HSE06 gives tetragonal Sn2AuInNi2 (P-4m2, no. 115) (with the lattice vectors of Cu2InAuSn2) a calculated band gap of 0.00 eV.
PBEsol gives ZrNiCuSi2 (I-4m2) (+2.4% uniaxial strain along [100]) a calculated band gap of 0.00 eV.
DD-PBE0 gives K2MgH3F (Immm) a calculated band gap of 6.36 eV.
r2SCAN predicts that hexagonal CoMnGe (P63/mmc, no. 194) (+0.8% (10-10) biaxial strain) has a calculated band gap of 0.00 eV.
DD-PBE0 predicts that Y3Sc2InN6 (C2/m) has a calculated band gap of 1.43 eV.
HSE06 predicts that cubic aluminum monotelluride (Fm-3m, no. 225) (uniaxial strain ∥ [001]: +0.75%) has a calculated band gap of 0.00 eV.
LDA predicts that vacancy-ordered double perovskite rubidium hexachlorostannate (Fm-3m, no. 225) (uniaxial strain ∥ [001]: -2%) has a calculated band gap of 2.21 eV. When unstrained Rb2SnCl6 (Fm-3m) is measured, the optical gap is 4.42 eV (powder, diffuse reflectance).
HSE06 gives Ge5SSe2Te2 (I4mm) a calculated band gap of 0.54 eV.
HSE06 predicts that rhombohedral WTa4 (R-3m, no. 166) (-4.5% strain along [11-20], no Poisson relaxation) has a calculated band gap of 0.00 eV.
HSE06 predicts that tetragonal Al2GaP3 (I-4m2, no. 119) has a calculated band gap of 2.29 eV.
r2SCAN predicts that orthorhombic FeLiF4 (Cmmm, no. 65) has a calculated band gap of 2.07 eV.
PBEsol gives rock-salt silver(I) bromide (Fm-3m, no. 225) a calculated band gap of 0.49 eV. Experiment gives it a band gap of 2.6 eV.
B3LYP gives orthorhombic Cu2GeSSe2 (Cmc21, no. 36) (-1.2% (010) biaxial strain) a calculated band gap of 1.38 eV.
LDA gives indium(III) phosphide (+1.2% shear deformation between [110] and [001]) a calculated band gap of 0.47 eV. As measured, unstrained InP (zincblende, F-43m) has a band gap of 1.42 eV (0 K).
HSE12s gives tetragonal TlNaTe2 (P-4m2, no. 115) a calculated band gap of 0.71 eV.
r2SCAN gives tetragonal AuMnSc2C (P4/mmm, no. 123) (at a pressure of 6 GPa) (remark: not the ground state) a calculated band gap of 0.00 eV.